Hg5Se4Te (#160), -2.4% uniaxial strain along [0001]; r2SCAN; cell volume per atom: 30.4 Å3/atom
Pd5GeP (P4/mmm); SevenNet-0 (machine-learned potential); cell volume per atom: 15.3 Å3/atom
KIn4 intermetallic (#139); PBEsol; cell volume per atom: 29.3 Å3/atom
CdHg3SSe3 (Pm); PET-MAD-S 1.6 (machine-learned potential); cell volume per atom: 28.6 Å3/atom
NbW2C (niobium tungsten carbide) (#63); PBEsol; cell volume per atom: 13.2 Å3/atom
Al5PAsSb3 (#44); r2SCAN; cell volume per atom: 26.1 Å3/atom
BeZnSe2 (beryllium zinc selenide) (#156), -1.5% uniaxial strain along [0001]; WC; cell volume per atom: 19.5 Å3/atom
InCuSTe (#24); PET-OMAD-S (machine-learned potential); cell volume per atom: 24.9 Å3/atom
α-SnS (Pnma); r2SCAN; cell volume per atom: 25.5 Å3/atom [measured: volume 24.19 Å³/atom (diffraction)]
CuSi2P3 (#44); PBEsol; cell volume per atom: 17.7 Å3/atom
Y2RuZn intermetallic (#123); vdW-DF-cx; cell volume per atom: 20.4 Å3/atom
Y3Co2Zn intermetallic (#123); r²SCAN+rVV10; cell volume per atom: 20.4 Å3/atom
MgSiPSb (Cc); r2SCAN; cell volume per atom: 25.1 Å3/atom
Hf2ZrGa3Al6 intermetallic (#69); r2SCAN; cell volume per atom: 17.2 Å3/atom
Na2AlI3 (Immm); SCAN; cell volume per atom: 34.6 Å3/atom
In3AlAs4 (indium aluminum arsenide) (#160), +2.4% uniaxial strain along [11-20]; PET-OMat-S+D3(BJ) (machine-learned potential); cell volume per atom: 27.3 Å3/atom
SrO2 (strontium oxide) (#71); mBEEF; cell volume per atom: 15.7 Å3/atom [measured: SrO2 (I4/mmm): volume 13.76 Å³/atom (diffraction)]
BaTiN2 (P4/nmm); optPBE-vdW; cell volume per atom: 16.2 Å3/atom
Mg2BC2 (I4/mmm); PBEsol; cell volume per atom: 11.4 Å3/atom
InAuI2 (indium gold iodide) (#12), +1% uniaxial strain along [100]; HSE06; cell volume per atom: 42.4 Å3/atom
MgPb2SnS4 (magnesium lead tin sulfide) (#10), +2.4% uniaxial strain along [100]; SCAN+rVV10; cell volume per atom: 23.7 Å3/atom
Mn2GeS4 (#121); r2SCAN (remark: doubtful: it relaxed to a cell whose proportions differ from the given one's by over 8%); cell volume per atom: 22.9 Å3/atom [measured: Mn2GeS4 (Pnma): volume 20.55 Å³/atom (diffraction)]
CsCl-type PdLi, +1% biaxial strain in the (111) plane; MS-B86bl; cell volume per atom: 13.3 Å3/atom [measured: unstrained PdLi (Pm-3m): volume 13.31 Å³/atom (diffraction)]
MoZnAl2 intermetallic (#119); WC; cell volume per atom: 14.4 Å3/atom
Sr3P2 (strontium phosphide) (#164); r2SCAN (remark: doubtful: it relaxed to a cell whose proportions differ from the given one's by over 8%); cell volume per atom: 31.7 Å3/atom
D022 Pd3Ta (#139), +3.6% uniaxial strain along [100]; HSE06; cell volume per atom: 15.2 Å3/atom [measured: unstrained Pd3Ta (I4/mmm): volume 15.01 Å³/atom (diffraction)]
SnGe4 (tin germanide) (#160), +1.6% uniaxial strain along [0001]; r2SCAN; cell volume per atom: 25.5 Å3/atom
RuAsP (#31), +3% biaxial strain in the (001) plane; PET-OMat-S+D3(BJ) (machine-learned potential); cell volume per atom: 16.1 Å3/atom
Hf2N (R-3m); r²SCAN+SOC; cell volume per atom: 15.5 Å3/atom
RhCuAl intermetallic (#164); r2SCAN; cell volume per atom: 12.9 Å3/atom
AlZnPS (#160); SCAN; cell volume per atom: 19.9 Å3/atom
CsIrS2 (cesium iridium sulfide) (#160); PBEsol; cell volume per atom: 21.8 Å3/atom